According to r2SCAN, against HSE06's band edges, the Fe_{i} defect in magnesium heptaboride (Imma) has a defect donor level below the conduction band edge of 0.82 eV, an acceptor ionisation energy (E_A − E_V) of 2.11 eV and a deepest defect level measured from the nearest band edge of 0.82 eV.
At the r2SCAN level, orthorhombic yttrium molybdate (Pbcn) (temperature: 300, carriers: electrons, doping: 19) shows a best-to-worst-axis S²σ ratio at room temperature from AMSET, at the electron concentration that maximizes the best-axis S²σ of 8.6, a peak n-type ZT at room temperature with an assumed lattice thermal conductivity of 0.16, a deformation potential Ξ of the conduction band of 0.7 eV, an electronic contribution to the dielectric constant as entered in AMSET of 2.8, an ε_static as supplied to AMSET of 7.0 and an effective polar optical phonon energy of 44 meV.
According to an estimate of Ce³⁺'s light (PBEsol ΔSCF and a learned potential's force constants), Ba4C4F2MgN8 (P21/c) has an estimated ΔE_Stokes(Ce³⁺) of 0.42 eV and an estimated bandwidth of each component of the Ce³⁺ emission doublet at room temperature of 262 meV.
According to r2SCAN, ScTe4Zr2 (C2/m) has a density of 6.26 g/cc, a signed distance to the hull of all other phases (positive above) of 14 meV per atom, an atomization energy per atom of 4.69 eV atom⁻¹ and a density of states at the Fermi level of 0.47 per eV per atom.
At the r2SCAN level, Mo3Zn2AlN (Fd-3m) shows an atomic volume of 12.8 Å^3/atom.
According to r2SCAN, Cr6Ge6Sc (Amm2) has an atomic volume of 15.2 Å^3/atom.
At the r2SCAN+rVV10 level, spinel MgO4Rh2 shows a B_0 of 193 GPa.
At the the study of a defect (r2SCAN, against HSE06's band edges) level, the Sb_{Zr} defect in N3TaZr (Pnma) shows a ΔH_f of the defect at E_F = E_VBM + E_g/2 in its most favorable growth limit of 3.78 eV and a defect formation energy at mid-gap on the lowest-energy site under the most favorable growth conditions of 3.78 eV.
At the r2SCAN level, OY6 (Pnma) shows an atomic volume of 27.9 Å^3/atom.
At the r2SCAN+rVV10 level, Ba3V2O8 (R-3m) shows an atomic volume of 15.6 Å^3/atom. As measured, it has a volume of 15.79 Å³/atom (diffraction).
At the r2SCAN level, Y16CoSe15S16 (P1) (remark: the magnetic order is undecided) shows a largest atomic magnetic moment of 1.91 μ_B, a volume magnetization μ_0M of 0.02 T, an absolute spin polarisation at the Fermi level of 4 % and a lowest energy among non-FM spin configurations, referenced to FM of 0.0 meV per magnetic atom.
According to r2SCAN, FeCoB (Ima2) has an E_form of -0.23 eV atom⁻¹.
At the r2SCAN+rVV10 level, BiGePr (Cmcm) shows an atomic volume of 27.4 Å^3/atom.
At the r2SCAN level, Ca18HgO27Sr8 (R-3m) shows an E_form of -3.02 eV atom⁻¹.
At the r2SCAN level, Mg3Pd2Sc3 (P4/mmm) shows a rigidity modulus of 38 GPa and a Young's modulus of elasticity of 96 GPa.
According to G₀W₀@r2SCAN (with r2SCAN's spin-orbit coupling added), 1:2 ordered perovskite barium calcium niobate has a calculated smallest direct gap from G0W0 with spin-orbit coupling of 4.83 eV and a calculated energy of the minimum direct gap above E_g in G₀W₀ with SO coupling of 0.10 eV.